β-tellurium dioxide was studied in r²SCAN+rVV10, where its mass per unit volume equals 5.80 g cm⁻³, its ΔE vs. competing phases equals 7 meV per atom and its E_coh per atom equals 3.85 eV/atom. Experimentally, it has a density of 5.91 g/cm³ (orthorhombic, 273 K). Experimentally, TeO2 (P41212) has a cohesive energy of 241.8 kcal/mol.

Within a learned potential, on a structure that the potential relaxed and DFT didn't, AlSbF6 (R-3, #148) is found to have a mean atomic volume of the structure optimised with a machine-learned potential and not with DFT of 13.33 Å^3/atom, a ΔE_f with both energy and relaxation from an ML potential instead of DFT of -3.052 eV/atom and a MLP-predicted formation energy with respect to competing phases for a structure relaxed by the MLP only, without DFT of 122 meV per atom.

Within r²SCAN, CsLi4BrCl4 (Amm2, #38) is found to have a static dielectric constant κ of 5.3.

antimony telluride (R3m, #160) was studied in rev-vdW-DF2, where its mass per unit volume equals 6.25 g cm⁻³. Measurements on Sb2Te3 (R-3m) find a density of 6.5 g/cm³ (300 K).

Within DD-r²SCANH with spin-orbit coupling, cadmium hydroxyfluoride (Pmn2_1, #31) is found to have an energy by which the lowest direct gap exceeds the band gap with the DD-r2SCANH functional of 0.00 eV.

CaRh3CdSn (P3m1) was studied in PBE, where its V/N equals 17.6 Å^3/atom.

yttrium oxybromide (R-3m, #166) was studied in r²SCAN, averaged at 300 K, where its ⟨m_h*⟩ equals 2.08 m_0.

Within r²SCAN+rVV10, lead bromide iodide (Pnma, #62) is found to have a V/N of 32.7 Å^3/atom.

platinum(II) bromide (P2_1/c, #14) was studied in r²SCAN+D4, where its net magnetic moment μ equals 0.00 Bohr magnetons per atom.

Within r²SCAN+rVV10, LaAgSb2 (P4/nmm) is found to have a net magnetic moment μ of 0.00 Bohr magnetons per atom.

Within rev-vdW-DF2, ScSeCl (P3m1, #156) is found to have an E_form of -1.95 eV/atom.

Within r²SCAN, glaserite-type K3ScV2O8 is found to have a V/N of 15.2 Å^3/atom. Experiment gives K3ScV2O8 (P-3m1) a volume of 15.36 Å³/atom (293 K, diffraction).